Computed values

At the PBE level, N_S (site 2 of 3) in trigonal Cd2Zn2S3Se in No. 156 (1-in-12 replacement) shows a unit-cell parameter a of 3.978 Å, a unit-cell parameter c of 13.46 Å, a mean dopant–neighbour distance over the 4 closest atoms of 2.054 Å and a relative variation of the volume per atom of -3.310 %.
According to PBE, hexagonal NiFe in No. 187 has a unit-cell parameter a of 2.511 Å, a unit-cell parameter c of 4.128 Å, a crystallographic density Dx of 8.435 g/cm3, a mean nearest-neighbour distance of 2.511 Å and a shortest interatomic distance d_min of 2.511 Å. Experiment gives NiFe (tetrataenite, P4/mmm) a density of 8.275 g/cm³ (calculated from cell).
At the PBEsol level, trigonal YTi2Si2 in No. 164 shows a unit-cell parameter a of 4.065 Å, a unit-cell parameter c of 7.068 Å, a crystallographic density Dx of 3.954 g/cm3, a mean nearest-neighbour distance of 2.605 Å and an average distance between Ti and its 7 nearest neighbours of 2.713 Å.
According to PBE, Se_As in wurtzite boron arsenide in No. 186 (1-in-18 doping, with -2% equibiaxial strain parallel to (0001)) has a unit-cell parameter a of 3.321 Å, a unit-cell parameter c of 5.613 Å, a mean dopant–neighbour distance over the 4 closest atoms of 2.106 Å and a relative variation of the volume per atom of -0.184 %.
At the PBE level, C54 titanium disilicide in No. 70 (at a (010) biaxial strain of -3%) shows a unit-cell parameter a of 4.663 Å, a cell length b of 8.302 Å and a unit-cell parameter c of 8.315 Å. As measured, TiSi2 (Fddd) has a = 4.8, b = 8.27, c = 8.55 Å (quoted from Rosenkranz and Frommeyer, on the paper's own axes).
At the rev-vdW-DF2 level, monoclinic SnBiSbTe4 in No. 11 shows a unit-cell parameter a of 7.642 Å, a cell length b of 4.403 Å, a unit-cell parameter c of 14.14 Å, a crystallographic density Dx of 6.811 g/cm3, a mean nearest-neighbour distance of 3.074 Å and a cell angle beta (conventional cell) of 100.4 deg.
At the PBEsol level, orthorhombic FeCoNi in No. 44 shows a unit-cell parameter a of 2.445 Å, a cell length b of 3.515 Å, a unit-cell parameter c of 7.457 Å, a crystallographic density Dx of 8.991 g/cm3, a mean nearest-neighbour distance of 2.445 Å and a shortest interatomic distance d_min of 2.445 Å.
According to PBE+D3(BJ), trigonal TaMoS3Se in No. 156 has a unit-cell parameter a of 3.257 Å and a unit-cell parameter c of 12.15 Å.
At the LDA level, Br substituting for Cl in CuCl in Pa-3 (1 in 16) shows a unit-cell parameter a of 6.365 Å, a mean dopant–neighbour distance over the 4 closest atoms of 2.419 Å and a relative variation of the volume per atom of 1.061 %.
According to PBE, hexagonal TaNbN2 in No. 187 has a unit-cell parameter a of 2.976 Å, a unit-cell parameter c of 5.600 Å, a crystallographic density Dx of 11.67 g/cm3, a mean nearest-neighbour distance of 2.214 Å and a shortest interatomic distance d_min of 2.212 Å.
At the PBE level, I_Te (site 2 of 4) in monoclinic Sn2GeSeTe2 in No. 8 (12.5% I-doped) shows a unit-cell parameter a of 23.39 Å, a cell length b of 4.354 Å, a unit-cell parameter c of 7.470 Å, a mean dopant–neighbour distance over the 3 closest atoms of 3.202 Å and a relative variation of the volume per atom of 1.167 %.
According to PBE, N_O (3-fold site) in orthorhombic InAlO3 in No. 74 (8.33% N-doped) has a unit-cell parameter a of 5.333 Å, a cell length b of 7.668 Å, a unit-cell parameter c of 5.109 Å, a mean dopant–neighbour distance over the 3 closest atoms of 2.062 Å and a relative variation of the volume per atom of 1.438 %.
At the PBE level, Pb_In in rhombohedral InGaAl2O6 in No. 146 (1-in-4 replacement) shows a unit-cell parameter a of 5.082 Å, a unit-cell parameter c of 13.79 Å, a mean dopant–neighbour distance over the 6 closest atoms of 2.337 Å and a relative variation of the volume per atom of 1.519 %.
At the PBE level, RuRh in C2/m shows a unit-cell parameter a of 8.963 Å, a cell length b of 2.694 Å, a unit-cell parameter c of 4.686 Å, a crystallographic density Dx of 12.15 g/cm3, a mean nearest-neighbour distance of 2.675 Å and a cell angle beta (conventional cell) of 99.85 deg.
At the PBEsol level, AlGa2As3 in Cm shows a unit-cell parameter a of 6.938 Å, a cell length b of 12.02 Å, a unit-cell parameter c of 4.006 Å, a crystallographic density Dx of 4.763 g/cm3, a mean nearest-neighbour distance of 2.451 Å and an average distance between Al and its 4 nearest neighbours of 2.455 Å.
According to PBE+D3(BJ), In2SeS in R3m has a unit-cell parameter a of 3.960 Å and a unit-cell parameter c of 24.52 Å.
According to PBEsol, orthorhombic In5AlSb6 in No. 25 has a unit-cell parameter a of 4.567 Å, a cell length b of 13.73 Å and a unit-cell parameter c of 6.444 Å.
According to PBE+D3(BJ), 2H-SnS2 in P-3m1 has a unit-cell parameter a of 3.669 Å, a unit-cell parameter c of 5.789 Å, a crystallographic density Dx of 4.500 g/cm3, a mean nearest-neighbour distance of 2.583 Å and an average spacing between neighboring layers of 5.789 Å. When SnS2 (P-3m1) is measured, a = 3.62, c = 5.85 Å (CdI2 type) and the density is 4.5 g/cm³ (berndtite, synthetic).
According to PBE+D3(BJ), Hg2SiO4 in Fddd has a unit-cell parameter a of 6.531 Å, a cell length b of 10.85 Å and a unit-cell parameter c of 11.39 Å.
At the r²SCAN level, S_As (site 4 of 5) in rhombohedral Al7P2As5 in No. 160 (1-in-15 replacement) shows a unit-cell parameter a of 3.966 Å, a unit-cell parameter c of 67.98 Å, a mean dopant–neighbour distance over the 4 closest atoms of 2.446 Å and a relative variation of the volume per atom of -0.700 %.
At the PBEsol level, C_N in epsilon-tantalum nitride in No. 189 (1-in-18 replacement) shows a unit-cell parameter a of 5.195 Å, a unit-cell parameter c of 2.899 Å, a mean dopant–neighbour distance over the 5 closest atoms of 2.132 Å and a relative variation of the volume per atom of 0.272 %.
According to PBEsol, trigonal Ni9Al2Ge in No. 164 has a unit-cell parameter a of 4.979 Å, a unit-cell parameter c of 6.097 Å, a crystallographic density Dx of 8.307 g/cm3, a mean nearest-neighbour distance of 2.475 Å and a shortest interatomic distance d_min of 2.470 Å.
At the PBE+D3(BJ) level, monoclinic HfTiAs2Br2 in No. 6 shows a unit-cell parameter a of 6.135 Å, a cell length b of 3.650 Å, a unit-cell parameter c of 6.321 Å, a crystallographic density Dx of 6.289 g/cm3, a mean nearest-neighbour distance of 2.588 Å and a cell angle beta (conventional cell) of 90.00 deg.
At the r²SCAN level, rhombohedral Mg2Zn3O5 in No. 166 shows a unit-cell parameter a of 3.004 Å and a unit-cell parameter c of 36.66 Å.
At the PBEsol level, tetragonal Mg4ZnO5 in No. 87 shows a unit-cell parameter a of 6.678 Å and a unit-cell parameter c of 4.221 Å.
According to PBEsol, Cd_Mg in trigonal MgMnMo2N4 in No. 164 (1-in-4 replacement) has a unit-cell parameter a of 2.869 Å, a unit-cell parameter c of 10.71 Å, a mean dopant–neighbour distance over the 6 closest atoms of 2.278 Å and a relative variation of the volume per atom of 1.947 %.
At the PBE level, dhcp cobalt in No. 194 shows a unit-cell parameter a of 2.488 Å, a unit-cell parameter c of 8.079 Å, a crystallographic density Dx of 9.034 g/cm3, a mean nearest-neighbour distance of 2.479 Å and a shortest interatomic distance d_min of 2.479 Å. Measurements on Co (hexagonal, P63/mmc) find a density of 8.8 g/cm³ (293 K).
According to r²SCAN, In_Ge (site 3 of 5) in monoclinic Ge5SiN8 in No. 6 (10% In-doped) has a unit-cell parameter a of 8.127 Å, a cell length b of 3.083 Å, a unit-cell parameter c of 7.995 Å, a mean dopant–neighbour distance over the 4 closest atoms of 2.051 Å and a relative variation of the volume per atom of 3.499 %.
At the PBEsol level, SD-Li2PNO2 shows a unit-cell parameter a of 9.026 Å, a cell length b of 5.397 Å and a unit-cell parameter c of 4.706 Å. As measured, it has a = 9.069, b = 5.4, c = 4.686 Å (powder X-ray diffraction, on the paper's own axes).
At the PBE level, Ti_Y in rhombohedral LaYAl2O6 in No. 155 (1-in-4 replacement) shows a unit-cell parameter a of 5.341 Å, a unit-cell parameter c of 13.03 Å, a mean dopant–neighbour distance over the 3 closest atoms of 2.060 Å and a relative variation of the volume per atom of -0.557 %.
At the PBEsol level, P_Se in stannite CZTSe (1-in-16 replacement) shows a unit-cell parameter a of 5.633 Å, a unit-cell parameter c of 11.35 Å, a mean dopant–neighbour distance over the 4 closest atoms of 2.312 Å and a relative variation of the volume per atom of -0.947 %.
At the PBEsol level, C_N in w-indium nitride (1-in-18 replacement) shows a unit-cell parameter a of 3.538 Å, a unit-cell parameter c of 5.743 Å, a mean dopant–neighbour distance over the 4 closest atoms of 2.163 Å and a relative variation of the volume per atom of 0.433 %.